Calculated properties

According to PET-MAD-S 1.6 (machine-learned potential), ZrCd3 (Pm-3m) has a shear modulus (Hill average) of 21.41 GPa, a Young's modulus (Hill average) of 58.39 GPa, an elastic constant C11 of 78.90 GPa, an elastic constant C12 of 67.86 GPa, an elastic constant C44 of 48.05 GPa and a Poisson's ratio (Hill average) of 0.364.
At the GGA-PBEsol level, ferroelectric orthorhombic HfO2 (+2.4% biaxial strain in the (010) plane) (remark: without LO-TO splitting) shows a highest zone-center phonon of 730 cm-1. As measured, unstrained HfO2 (P21/c) has a highest zone-centre phonon of 773 cm⁻¹ (Raman scattering).
At the r²SCAN level, ordered PbHf0.5Ti0.5O3 (Pmm2) shows a formation energy of -2.64 eV/atom.
At the GFN1-xTB (tight binding) level, WTiS3Se (P3m1) (remark: without LO-TO splitting) shows a highest zone-center phonon of 438 cm-1.
According to GGA-PBE, VW2MoSi8 (P2/m) (+2% biaxial strain in the (010) plane, other dimensions held) has a density of states within about 0.4 eV of the Fermi level of 0.270 states/eV per atom, an energy relative to the unstrained cell of 17.36 meV/atom and a mean in-plane stress, positive in tension of 9.826 GPa.
According to PBE+D3(BJ), Sn3S2Se4 (P-3m1) (P-3m1 order with 33% unlike pairs) has a calculated smallest direct gap of 0.854 eV.
At the GGA-PBEsol level, Y2ScInN4 (R3m) (-1.5% biaxial strain in the (0001) plane) (remark: without LO-TO splitting) shows a highest zone-center phonon of 603 cm-1.
According to PBE0@PBE, PbNb2O6 (R3) (+1.5% biaxial strain in the (0001) plane, other dimensions held) has a calculated smallest direct gap of 5.199 eV.
According to GGA-PBEsol, HfTaB2 (P4/mmm) has a volume of 12.7 Å³/atom.
According to r²SCAN, Cd2TeSe (Cm) (+1.5% uniaxial strain along [010]) has a volume of 32.1 Å³/atom.
According to SevenNet-0 (machine-learned potential), SnPtS2Se2 (P2/m) (remark: doubtful: it includes the strain energy of another functional's geometry) has a formation energy of -0.34 eV/atom.
According to r2SCAN+D3(BJ)-ATM, Sn3Ge3N8 (Imm2) (remark: doubtful) has a static dielectric constant of 17.3.
At the MEAM (force field) level, rock-salt TiN (Fm-3m) (+1% biaxial strain in the (110) plane) shows a volume of 9.7 Å³/atom. Experiment gives unstrained TiN (Fm-3m) a volume of 9.49 Å³/atom (diffraction).
At the GFN1-xTB (tight binding) level, ordered AlAs0.75Sb0.25 (Amm2) (remark: without LO-TO splitting) shows a highest zone-center phonon of 369 cm-1.
At the PBE+D3(BJ) level, ordered W0.25Mo0.75Se0.25Te1.75 (Pm) (+0.5% uniaxial strain along [100]) shows a density of states within about 0.4 eV of the Fermi level of 0.351 states/eV per atom, an energy relative to the unstrained cell of 0.239 meV/atom and a uniaxial stress, positive in tension of 0.633 GPa.
According to GGA-PBEsol, Ba2ZrPbO6 (P4/mmm) (+2% uniaxial strain along [110]) has a mean transverse strain of -0.508 %.